Calculated properties

Within TM, BaSr5N3H3 (P31m, #157) is found to have a calculated band gap of 1.74 eV.

A (010) slab of LaRu2B2 (about 9 Å thick, with Y for the outermost La) was studied in DFT-HSE06, where its calculated band gap equals 0.00 eV.

A (110) film of Hf4C3N (about 11 Å thick ({100} on the underlying cubic axes), with O for the outermost C) was studied in DFT-PBEsol, where its calculated band gap equals 0.00 eV.

Within r2SCAN+D3(BJ), a 2D sheet of AgAuCl4 (C2/c, #15) (2 layers) is found to have a calculated band gap of 0.95 eV.

A (100) slab of Fe2Co3Ni2 (about 8 Å thick (on the ordered crystal's own axes)) was studied in DFT (LDA), where its calculated band gap equals 0.00 eV.

Within DFT-HSE06, BaIr(11-20) (R-3m, #166) (6.5 Å film) is found to have a calculated band gap of 0.00 eV.

Within DFT-HSE06, ordered Mg0.25Zn0.75Se0.5Te0.5 (Cmm2, #35) is found to have a calculated band gap of 2.03 eV.

Mo2Co5Rh (Amm2, #38) was studied in HISS, where its calculated band gap equals 0.00 eV.

Li3CeBi2(10-10) (P-3m1, #164) (12.1 Å film) was studied in DFT-HSE06, where its calculated band gap equals 0.22 eV.

CaCo2B2N(100) (I4/mmm, #139) (6.9 Å film) was studied in DFT-HSE06, where its calculated band gap equals 0.00 eV.

ordered Cd0.6Zn0.4Te(100) (I-4m2, #119) (8.9 Å film) was studied in rev-vdW-DF2, where its calculated band gap equals 1.51 eV. In experiments on Cd0.6Zn0.4Te (alloy, F-43m), the band gap is 1.84 eV (film, 4.5 K, exciton photoluminescence plus binding energy).

Within r2SCAN+rVV10, Ni8N(111) (Fm-3m, #225) (8.2 Å film) is found to have a calculated band gap of 0.00 eV.